Calculated properties

- hexagonal BN, ε = +3.6% along [11̄00], all other strain components zero: rev-vdW-DF2 calculated minimum direct energy gap 3.352 eV [observed: BN (hexagonal (h-BN), P63/mmc): smallest direct gap = 6.4 eV (film, 300 K, photocurrent spectroscopy)]
- PbZnTe2 (R-3m): GGA-PBEsol bulk modulus 53 GPa
- lead hafnium titanium oxide (Pb₂HfTiO₆) (P4/mmm, No. 123), under an applied pressure of 9 GPa: GGA-PBEsol mh* (harmonic average over directions) 0.399 m_e
- GeSi₇ (Cm, No. 8): GGA-PBEsol atomic volume 20 Å3/atom
- Sn₃V₂S₈Se₂ (P3m1, No. 156), +3% isotropic strain within the (0001) plane: GGA-PBEsol magnetic moment 0.2 μB per atom
- lanthanum lutetium niobium oxide (LaLuNb₂O₈) (C2, No. 5): SevenNet-l3i5 (machine-learned potential) atomic volume 13 Å3/atom
- sodium thallium chromium oxide (Na₄Tl₂Cr₂O₇) (P2/c, No. 13): PBE+U atomic volume 17 Å3/atom
- WSSe, sheet: GFN1-xTB (tight binding) CBM effective mass 0.43 m_e
- Sr3HfRuO7 (I4mm), +1.6% biaxial strain in the (001) plane: GGA-PBE cell parameter a 4.117 Å, c-axis length 20.59 Å, density 6.227 g/cm³, mean nearest-neighbor separation 2.166 Å, minimum distance from Sr to its nearest neighbors 2.414 Å, largest Sr–ligand distance in the first coordination shell 2.948 Å
- L10 AlTi: r²SCAN atomic volume 16 Å3/atom
- TaReSe4 (P-6m2), at 0.5 GPa: PBE+D3(BJ) cell parameter a 3.380 Å, c-axis length 12.21 Å, density 9.389 g/cm³, mean nearest-neighbor separation 2.551 Å, minimum distance from Se to its nearest neighbors 2.519 Å, largest Se–ligand distance in the first coordination shell 2.583 Å
- MoSTe, sheet: HSE (remark: doubtful) electron affinity χ 4.7 eV
- Al₄Ga₄As₇Sb (Pm, No. 6): PET-OMAD-S (machine-learned potential) atomic volume 23 Å3/atom
- ReMo₂S₅Se (P3m1, No. 156), +5.4% shear deformation between [11̄00] and [0001]: PBE+D3(BJ) magnetic moment 0.1 μB per atom
- wurtzite AlP: GW (G0W0 from PBEsol) calculated energy gap 2.8 eV [observed: AlP (cubic, F-43m): band gap = 2.42 eV]
- titanium tungsten arsenide (TiWAs₂) (Imm2, No. 44): GGA-PBEsol bulk modulus 174 GPa
- indium aluminum phosphide (In₂AlP₃) (I4̄m2, No. 119), in the In₂AlAs₃ lattice: PBE0@PBE calculated minimum direct energy gap 1.750 eV
- AuNaC₂N₂ (R3̄, No. 148), under an applied pressure of 5 GPa: GGA-PBEsol atomic volume 15 Å3/atom
- HfCo4Al8 (I4/mmm), +4.5% biaxial strain in the (110) plane: GGA-PBEsol atomic volume 14 Å3/atom
- intermetallic Fe₃CoPtNi (P3m1, No. 156), -0.75% isotropic strain within the (0001) plane: DFT-LDA (remark: doubtful) DOS spin polarization near EF 19.98 %
- tetragonal WO₃ (P4/nmm, No. 129), -1.5% isotropic strain within the (100) plane: r²SCAN (remark: doubtful) mh* (harmonic average over directions) 1.613 m_e
- chromium niobium carbide (CrNbC₂) (P6̄m2, No. 187): GGA-PBEsol N(E) within ~0.2 eV of EF 0.559 states/eV per atom, average vF 3.080 10⁵ m/s
- Ni₂Pt₂GeSi (Cm, No. 8), in the Pt₂Pd₂GeSi lattice: GGA-PBEsol mean nearest-neighbor separation 2.429 Å, average distance from the Ni site to its 10 nearest neighbors 2.698 Å
- HgPNI₂ (Amm2, No. 38), under an applied pressure of 4 GPa: optB88-vdW mh* (harmonic average over directions) 0.723 m_e
- NdCoHg4 (P21/m): GGA-PBE formation energy from the elements -0.1 eV/atom
- Re₃MoS₄Te₄ (R3m, No. 160): SevenNet-l3i5 (machine-learned potential) lowest optical-branch frequency at the BZ center (negative for an imaginary mode) 59.31 cm^-1
- barium strontium zirconium oxide (BaSrZr₂O₆) (I4̄2m, No. 121): HSE06@PBE calculated energy gap 5.4 eV
- magnesium zinc selenide (MgZn₂Se₃) (Imm2, No. 44): WC CBM effective mass 0.13 m_e
- zinc-blende GaP (F4̄3m, No. 216): GGA-PBEsol bulk modulus 85 GPa [observed: bulk modulus = 88.7 GPa]
- tin platinum selenide (SnPt₂Se₆) (P3̄m1, No. 164): optB88-vdW N(E) within ~0.2 eV of EF 0.162 states/eV per atom
- vanadium niobium nitride (VNb₂N₃) (C2/m, No. 12): r²SCAN formation energy from the elements -1.2 eV/atom
- magnesium zinc selenide (MgZnSe₂) (P6₃mc, No. 186): PET-MAD-S 1.6 (machine-learned potential) bulk modulus 53 GPa